We ran r²SCAN-L on Ag₃Sb (Pmmn) and found that its density of states within about 0.2 eV of the Fermi level is 0.206 states/eV per atom.
We ran r²SCAN on SrZn₂Ge₂ (P3̄m1) and found that its density of states within about 0.2 eV of the Fermi level is 0.477 states/eV per atom, its Drude plasma energy (mean over directions) is 4.630 eV, its Drude plasma energy (in the basal plane) is 5.181 eV, its Drude plasma energy (along c) is 3.260 eV, its resistivity times mean free path, ρλ (mean over directions) is 15.13 10⁻¹⁶ Ω m² and its resistivity times mean free path, ρλ (in the basal plane) is 12.06 10⁻¹⁶ Ω m².
When Li₅Cd₄ (P3̄m1) is calculated with AM05, the density of states within about 0.2 eV of the Fermi level is 0.372 states/eV per atom.
When Ca3ZnAl3Sn2 (P-62m) is calculated with HSE, the density of states within about 0.2 eV of the Fermi level is 0.289 states/eV per atom.
When ScIrCoGa (F-43m) is calculated with WC, the density of states within about 0.2 eV of the Fermi level is 0.264 states/eV per atom and the mean Fermi velocity is 3.184 10⁵ m/s.
We ran HISS+SOC on BaPdAgGa (R3m) and found that its density of states within about 0.2 eV of the Fermi level is 0.449 states/eV per atom and its mean Fermi velocity is 6.712 10⁵ m/s.
When LaPdMnGe₂ (I4̄m2) is calculated with AM05+SOC, the density of states within about 0.2 eV of the Fermi level is 0.489 states/eV per atom, the largest spin moment on one atom is 3.472 μB and the largest orbital moment on one atom, in size is 0.013 μB.
We ran PBEsol+SOC on HfZr₃N₄ (Pm3̄m) and found that its density of states within about 0.2 eV of the Fermi level is 0.328 states/eV per atom.
We ran DFT-LDA on ScSbFe2O6 (R3) (remark: not the ground state) and found that its density of states within about 0.2 eV of the Fermi level is 0.659 states/eV per atom, its spin polarisation near the Fermi level is -99.94 % and its largest spin moment on one atom is 3.761 μB.
When TiAgCu2 (I4/mmm) (on the lattice of TiRhCu2) is calculated with SCAN, the density of states within about 0.2 eV of the Fermi level is 0.677 states/eV per atom and the mean Fermi velocity is 2.933 10⁵ m/s.
When InGa2PSb2 (P3m1) (at 4 GPa) is calculated with rMS-RPBEl, the density of states within about 0.2 eV of the Fermi level is 0.079 states/eV per atom.
We ran DFT-LDA on ZrTi2Al2 (P4/mbm) and found that its density of states within about 0.2 eV of the Fermi level is 1.057 states/eV per atom.
When Sc₂AgGa₃ (Pmm2) (at p = 4 GPa) is calculated with r²SCAN, the density of states within about 0.2 eV of the Fermi level is 0.501 states/eV per atom.
Experimentally, unstrained Ag (Fm-3m) has a plasma energy of 8.9 eV (Drude fit to optical data). We ran r²SCAN on fcc silver (+1% uniaxial deformation along [110]) and found that its density of states within about 0.2 eV of the Fermi level is 0.258 states/eV per atom, its mean Fermi velocity is 14.72 10⁵ m/s, its Drude plasma energy (mean over directions) is 9.334 eV, its resistivity times mean free path, ρλ (mean over directions) is 8.516 10⁻¹⁶ Ω m², its energy relative to the unstrained cell is 0.399 meV/atom and its uniaxial stress, positive in tension is 0.836 GPa.
We ran PBEsol+SOC on Ti₄MoCu₃ (P4/mmm) and found that its density of states within about 0.2 eV of the Fermi level is 1.018 states/eV per atom, its largest spin moment on one atom is 0.612 μB and its largest orbital moment on one atom, in size is 0.006 μB.
When InBiS₂ (P2/c) is calculated with SCAN, the density of states within about 0.2 eV of the Fermi level is 0.130 states/eV per atom.